Within PBE, vacancy-ordered double perovskite cesium tin(IV) iodide is found to have a lattice parameter a of 12.05 angstrom, a volumetric mass density of 4.353 g/cc, a ⟨dNN⟩ of 3.211 angstrom, a shortest Sn–X distance (X in the first shell) of 2.911 angstrom and a distance from Sn to its farthest first-shell neighbor of 2.911 angstrom. In the lab, Cs2SnI6 (Fm-3m) shows a = 11.628 Å (cubic, powder, 298 K, XRD Rietveld refinement). Within optB86b-vdW, Bi4S3Te3 in R3m, rhombohedral is found to have an atomic volume of 30 Å³ per atom. Ni7Pd in Pmmm, orthorhombic (ε_biax = +1.5% in the (001) plane) was studied in SevenNet-0 (machine-learned potential), where its strain-induced change in total energy equals 5.303 meV per atom and its mean in-plane normal stress in the tension-positive convention equals 4.893 GPa. 3R-molybdenum disulfide in R3m, rhombohedral (under uniaxial strain of +2% in the [0001] direction) was studied in PBE+D3(BJ), where its strain averaged over the two transverse directions equals -0.092 %. AlSrGe in P-6m2, hexagonal was studied in BLYP, where its DOS near EF (about ±0.2 eV) equals 0.410 states/eV per atom and its Fermi velocity averaged over the Fermi surface equals 5.840 10⁵ m/s. Zr2BiLiSe6 in Pmm2, orthorhombic (P = 0.5 GPa) was studied in PBEsol, where its atomic volume equals 28 Å³ per atom. CdLi2Sb in Fm-3m, cubic was studied in r²SCAN, where its formation energy per atom equals -0.4 eV per atom. Within PET-OMAD-S (machine-learned potential), Sn3GeO8 in Cmmm, orthorhombic (under uniaxial strain of -1% in the [010] direction) is found to have an atomic volume of 11 Å³ per atom. HfLa2PbO6 in P21/c, monoclinic was studied in MACE-MPA-0 (machine-learned potential) (remark: without LO-TO splitting), where its highest-frequency Γ mode without LO–TO splitting equals 607 1/cm. InB3N4 in P-43m, cubic was studied in GFN1-xTB (tight binding), where its arithmetic mean of the Voigt and Reuss shear moduli equals 123.6 GPa, its Hill-averaged Young's modulus equals 318.2 GPa, its elastic stiffness constant C11 equals 382.3 GPa, its elastic stiffness constant C12 equals 182.7 GPa and its elastic stiffness constant C44 equals 142.6 GPa. platinum dialuminide (PtAl2) in P4/mmm, tetragonal was studied in PBEsol, where its elastic stiffness constant C33 equals 171.7 GPa and its elastic stiffness constant C44 equals 57.21 GPa. NaFe2O3 in P-3m1 (-0.75% uniaxial strain along [1-100]) was studied in PBE (remark: not the ground state), where its lattice parameter a equals 3.054 angstrom, its unit-cell parameter c equals 7.902 angstrom, its volumetric mass density equals 4.729 g/cc, its ⟨dNN⟩ equals 2.127 angstrom, its shortest Na–X distance (X in the first shell) equals 2.394 angstrom and its distance from Na to its farthest first-shell neighbor equals 2.401 angstrom. When unstrained NaFe2O3 (P-3m1) is measured, a = 3.047, c = 7.778 Å (diffraction). Within PBE, ZnMgSe2 in P3m1, trigonal (under uniaxial strain of -0.5% in the [1-100] direction) is found to have an atomic volume of 25 Å³ per atom. AgCu2Pt in F-43m (at 6 GPa) was studied in r²SCAN, where its DOS near EF (about ±0.2 eV) equals 0.281 states/eV per atom and its Fermi velocity averaged over the Fermi surface equals 8.769 10⁵ m/s. SiGeC2 in P-6m2, hexagonal was studied in vdW-DF-C09, where its atomic volume equals 15 Å³ per atom. Ca3SiS in P3m1, trigonal (P = 2 GPa) was studied in r²SCAN, where its calculated Eg equals 1.0 eV. Within r²SCAN, δ′-niobium nitride in P63/mmc, hexagonal (remark: without LO-TO splitting) is found to have a highest-frequency Γ mode without LO–TO splitting of 664 1/cm. AgNCO in R3m (on the lattice of NaNCO) was studied in PBEsol, where its minimum optical phonon frequency ω_min at the Γ point (imaginary modes negative) equals 56.11 1/cm, its average high-frequency dielectric constant equals 3.616 and its orientationally averaged refractive index in the long-wavelength limit equals 1.902. Within B3LYP, ScInS3 in P63/mmc, hexagonal is found to have a calculated Eg of 2.3 eV. Cd2SSe in P3m1, trigonal was studied in MACE-MPA-0+D3(BJ) (machine-learned potential), where its atomic volume equals 27 Å³ per atom. Within HSE06@PBE, AlInPAs in R3m, rhombohedral (ε_biax = -2% in the (0001) plane) is found to have a calculated lowest direct band-gap energy E_dir of 1.479 eV. Within PBE, In2AsSb in C222, orthorhombic (under uniaxial strain of -0.5% in the [100] direction) is found to have a DOS near EF (about ±0.2 eV) of 0.418 states/eV per atom, a strain-induced change in total energy of 0.175 meV per atom and a uniaxial stress (tension positive) of -0.287 GPa. Within PET-OMAD-S+D3(BJ) (machine-learned potential), GaAlP2 in R3m (remark: without LO-TO splitting) is found to have a highest-frequency Γ mode without LO–TO splitting of 447 1/cm. Within CHGNet 0.3.0+D3(BJ) (machine-learned potential), TiGeO4 in P-421m (-1.5% biaxial strain in the (001) plane) is found to have a strain-induced change in total energy of 4.390 meV per atom and a mean in-plane normal stress in the tension-positive convention of -4.906 GPa.